Computed values

rev-vdW-DF2 predicts that Mn [Im3̄m, cubic] has a net moment of 0.73 μB per atom. PBE gives ilmenite-type NiTiO₃ (+1.2% uniaxial strain parallel to [11̄00]) a net moment of 0.40 μB per atom. Experimentally, unstrained NiTiO3 (R-3) has a saturation moment per atom of 0.446 μB (in a saturating field, 1.5 K, pulsed-field magnetisation). HSE06 predicts that cubic perovskite LaFeO₃ (under 6 GPa pressure) (remark: doubtful) has a net moment of 1.00 μB per atom. In the lab, LaFeO3 (orthorhombic perovskite, Pnma) at ambient pressure shows a saturation moment per atom of 0.0088 μB (single crystal, in a saturating field, weak ferromagnetic moment of canted antiferromagnet). PBEsol gives Sr₂ScReO₆ [Fm3̄m, cubic] (remark: doubtful) a net moment of 0.06 μB per atom. r2SCAN gives Mn4Se3Te [Pmm2] (-3.6% uniaxial strain along [100], other dimensions held) a net moment of 0.00 μB per atom. LDA predicts that Cu3Au-type VPt₃ has a net moment of 0.32 μB per atom. Experiment gives it a saturation moment per atom of 0.0253 μB (Cu3Au type, atomically ordered). LDA predicts that L12-ordered Fe₃Au has a net moment of 1.82 μB per atom. LDA+U predicts that CoZnO2 [P3m1] (+0.75% biaxial strain in the (0001) plane) (remark: not the ground state) has a net moment of 0.75 μB per atom. PBE predicts that Fe₂Ni₂SiP [Pmc2₁, orthorhombic] has a net moment of 0.46 μB per atom. LDA gives K₃MoF₆ [Fm3̄m, cubic] (under 15 GPa pressure) a net moment of 0.30 μB per atom. PBE gives VNbS4 [P2/m] a net moment of 0.20 μB per atom. r2SCAN predicts that LiMnPO₄ [Pnma, orthorhombic] (+1.5% uniaxial strain parallel to [001]) (remark: not the ground state) has a net moment of 0.71 μB per atom. r2SCAN gives KBaCrO₃ [Cmce, orthorhombic] a net moment of 0.00 μB per atom. PBEsol predicts that NiMn [P4/mmm] has a net moment of 0.00 μB per atom. LDA gives Ba2CuWO6 [Fm-3m] (+2.4% shear strain between [110] and [001]) a net moment of 0.00 μB per atom. PBEsol gives Mn3Se2 [P4mm] a net moment of 1.17 μB per atom. r2SCAN predicts that MgFeO₂ [Pmmm, orthorhombic] has a net moment of 0.00 μB per atom. PBE0 predicts that AgCrTe2 [R3m] has a net moment of 0.75 μB per atom. vdW-DF-cx gives SrFe2P4O14 [P-1] (remark: not the ground state) a net moment of 0.48 μB per atom. PBEsol gives K₂FeCoSe₄ [C2, monoclinic] (biaxially strained by +2.4% in the (001) plane) a net moment of 0.13 μB per atom. LAK gives WVSe₄ [P6̄m2, hexagonal] (-2.25% uniaxial strain parallel to [11̄00]) a net moment of 0.16 μB per atom. LDA predicts that ordered Ba₀.₅Sr₀.₅MnO₃ [P6̄m2, hexagonal] (remark: not the ground state) has a net moment of 0.58 μB per atom. PBE gives Mo2AgTe4 [Fd-3m] a net moment of 0.66 μB per atom. PBE+U predicts that Ca₂VNi₃O₈ [P2/c, monoclinic] has a net moment of 0.36 μB per atom.